AuLiF6 (R-3): theory against experiment

### Lattice constant a
| source | value | notes |
|---|---|---|
| PBEsol | 5.014 Å | calculated |
| r2SCAN | 4.963 Å | calculated |
| expt. | 4.995 Å | - |
| expt. | 5.003 Å | 299 K, synchrotron powder XRD |

### Lattice constant c
| source | value | notes |
|---|---|---|
| r2SCAN | 13.64 Å | calculated |
| PBEsol | 13.64 Å | calculated |
| expt. | 13.704 Å | - |
| expt. | 13.716 Å | 299 K, synchrotron powder XRD |